Simulation summary

We ran PBEsol on BaMgAg [P4/nmm] and found that its density of electronic states g(E) within roughly 0.2 eV on either side of the Fermi level is 0.912 states/eV per atom, its isotropic shear modulus μ (Hill approximation) is 9.71 GPa, its VRH-averaged elastic modulus E is 25.82 GPa, its C11 is 40.67 GPa, its C12 is 18.41 GPa and its C13 is 21.05 GPa.

We ran r2SCAN on Sc₅Ru₄Ga [P4/mmm] and found that its density of electronic states g(E) within roughly 0.2 eV on either side of the Fermi level is 0.591 states/eV per atom.

We ran r2SCAN on PrAlGe [I4₁md] and found that its density of electronic states g(E) within roughly 0.2 eV on either side of the Fermi level is 1.032 states/eV per atom, its DOS spin polarization near EF is 73.38 % and its highest spin magnetic moment among all atomic sites is 2.018 Bohr magnetons. When PrAlGe (I41md) is measured, the ordered moment is 2.29 μB (for Pr, at 1.6 K, by neutron diffraction, on a powder).

When the (100) surface of AuAg2 [Immm] (8.5 Å film) is calculated with MS0 (remark: doubtful), the density of electronic states g(E) within roughly 0.2 eV on either side of the Fermi level is 0.293 states/eV per atom.

We ran r2SCAN on the Pd₆AuIn₅ (0 0 1) surface [Immm] (6.8-Å-thick slab) and found that its density of electronic states g(E) within roughly 0.2 eV on either side of the Fermi level is 0.325 states/eV per atom.

When a (100) film of TiTaSi (about 11 Å thick (on the ordered crystal's own axes), with Nb for the outermost Ti) is calculated with HSE06, the density of electronic states g(E) within roughly 0.2 eV on either side of the Fermi level is 0.517 states/eV per atom.

We ran PBEsol on the (100) surface of VGe2 [I4/mmm] (4.9 Å film) and found that its density of electronic states g(E) within roughly 0.2 eV on either side of the Fermi level is 0.819 states/eV per atom.

We ran HISS+SOC on the TaRh (1 0 1) surface [P4/mmm] (13.7-Å-thick slab) and found that its density of electronic states g(E) within roughly 0.2 eV on either side of the Fermi level is 0.494 states/eV per atom.

When the Nb₂Ru (11-20) surface [P-3m1] (6.7-Å-thick slab) is calculated with HSE06 (remark: doubtful), the density of electronic states g(E) within roughly 0.2 eV on either side of the Fermi level is 0.585 states/eV per atom.

When the TaNi₂Al₅ (1 0 0) surface [I4/mmm] (5.9-Å-thick slab) is calculated with HSE06, the density of electronic states g(E) within roughly 0.2 eV on either side of the Fermi level is 0.291 states/eV per atom.

When the WPt₈ (0 0 1) surface [I4/mmm] (7.8-Å-thick slab) is calculated with PBEsol, the density of electronic states g(E) within roughly 0.2 eV on either side of the Fermi level is 1.149 states/eV per atom.

We ran r2SCAN on Y₂PdAs₂ [P6₃mc] and found that its density of electronic states g(E) within roughly 0.2 eV on either side of the Fermi level is 0.182 states/eV per atom.